First-principles data

1. CdS (cadmium monosulfide) in Pmmn: r2SCAN+rVV10 calculated max. energy gap near EF 1.579 eV, calculated E_LUMO − E_HOMO 1.579 eV; vs measured: CdS (P63mc): band gap = 2.58 eV (at 1.3 K)
2. Ba₂Se₄Si in Ama2, Ga replacing Si (Ga_Si), substitution level 1/4: PBEsol+D3(BJ) calculated max. energy gap near EF 2.497 eV, calculated E_LUMO − E_HOMO 0.000 eV
3. FeSi-type RuSi in P213, Ir substituting for Ru, 25% Ir: MN12-SX calculated max. energy gap near EF 0.209 eV, calculated E_LUMO − E_HOMO 0.000 eV; vs measured: undoped RuSi (P213): band gap = 0.26 eV (electrical transport)
4. Sr2AlNbO6 in Fm-3m, Sn substituting for Nb, 1 in 4: TM calculated max. energy gap near EF 3.136 eV, calculated E_LUMO − E_HOMO 0.000 eV
5. ordered Ge₀.₁₂₅Si₀.₈₇₅ in P1, P replacing Si (P_Si) (site 6 of 14), substitution level 1/28: DFT-HSE06 calculated max. energy gap near EF 1.009 eV, calculated E_LUMO − E_HOMO 0.000 eV
6. rhombohedral AlBiO₃: r2SCAN0+SOC (remark: doubtful) calculated max. energy gap near EF 4.910 eV, calculated E_LUMO − E_HOMO 4.910 eV
7. AlAsGaSb in R3m: DFT-HSE06 calculated max. energy gap near EF 0.470 eV, calculated E_LUMO − E_HOMO 0.470 eV
8. HfS2, Ti substituting for Hf in a sheet, 11.1% Ti: sX-LDA calculated max. energy gap near EF 1.367 eV, calculated E_LUMO − E_HOMO 1.367 eV
9. Ba₂LaRuO₆ (barium lanthanum ruthenium oxide) in R-3, Sn replacing Ru (Sn_Ru), substitution level 1/4: DFT-HSE06 (remark: not the ground state) calculated max. energy gap near EF 1.863 eV, calculated E_LUMO − E_HOMO 0.000 eV, net spin magnetic moment per cell 8 Bohr magnetons, largest local magnetic moment (spin contribution) 1.699 Bohr magnetons
10. Y₂Sc₄O₉ (yttrium scandium oxide) in Cm, S replacing O (S_O) (site 7 of 9), x_S = 3.7%: DFT-HSE06 calculated max. energy gap near EF 4.323 eV, calculated E_LUMO − E_HOMO 4.323 eV
11. thortveitite-type indium pyrosilicate, Ru replacing In (Ru_In), substitution level 1/6: vdW-DF (remark: doubtful) calculated max. energy gap near EF 1.270 eV
12. AlAsGa₄P₄ in I-4, neutral Li interstitial (Liᵢ), calculated in a cell of 30 atoms: DFT-HSE06 calculated max. energy gap near EF 2.058 eV, calculated E_LUMO − E_HOMO 0.000 eV
13. ordered PbS₀.₆₂₅Se₀.₃₇₅ in P-1, neutral Se interstitial (Seᵢ), calculated in a cell of 32 atoms: DFT-HSE06 calculated max. energy gap near EF 0.899 eV, calculated E_LUMO − E_HOMO 0.899 eV
14. Ag3PS4 in Pmn21, Au substituting for P, 1 in 4: DFT-HSE06 calculated max. energy gap near EF 1.216 eV, calculated E_LUMO − E_HOMO 0.267 eV; vs measured: undoped Ag3PS4 (Pmn21): optical gap = 2.43 eV (at room temperature, by diffuse reflectance)
15. chalcopyrite BCuS₂: sX-LDA calculated max. energy gap near EF 2.721 eV, calculated E_LUMO − E_HOMO 2.721 eV; vs measured: optical gap = 3.61 eV (at an unstated temperature, by diffuse reflectance, on a powder)
16. Zn₂SnSe₄ (zinc tin selenide) in I-4, In replacing Sn (In_Sn), substitution level 1/5: DFT-r2SCAN calculated max. energy gap near EF 1.278 eV, calculated E_LUMO − E_HOMO 0.000 eV